formula  symmetry  case  theory  remark  result  experimental value
rock-salt erbium monosulfide  -  +1.2% axial strain in the [001] direction  MACE-MPA-0 (machine-learned potential)  not the ground state  volume 21 Å³/atom  unstrained ErS (Fm-3m): volume 20.15 Å³/atom (diffraction)
AlIn2YO6  R3, rhombohedral  in the unit cell of ScIn2AlO6  LDA  -  mean electron mass 0.33 m_e  -
GaAlNP  P3m1  at 1.5 GPa  PBEsol  -  volume 15 Å³/atom  -
In4TeSe2S  P3m1, trigonal  -  PBE+D3(BJ)  -  lowest optical phonon at the zone centre (negative if imaginary) 16.19 cm⁻¹  -
Os3LaSi2  P6/mmm, hexagonal  -  PET-OMat-S (machine-learned potential)  -  energy of formation -0.4 eV/atom  -
Cd3Mg5Te8  P222, orthorhombic  -  PBEsol  -  energy of formation -0.7 eV/atom  -
Sn4S7Se  P3m1, trigonal  +1.5% axial strain in the [0001] direction  r2SCAN+D3(BJ)  -  mean electron mass 0.37 m_e  -
cuprous aluminum chloride  P2/m, monoclinic  -  PET-OMat-S (machine-learned potential)  doubtful: it includes the strain energy of another functional's geometry  energy of formation -1.2 eV/atom  -
Pd6GeSi2  P-6, hexagonal  -2.25% axial strain in the [0001] direction  PET-MAD-S 1.6 (machine-learned potential)  -  volume 14 Å³/atom  -
TaVSi2  R-3m  -  PBEsol  -  volume 15 Å³/atom  -
GeBi2Sb2S7  P3m1, trigonal  -  rVV10  -  mean electron mass 0.23 m_e  -
CrVO4  Imma  -  PBE  -  volume 11 Å³/atom  CrVO4 (Cmcm): volume 11.38 Å³/atom (diffraction)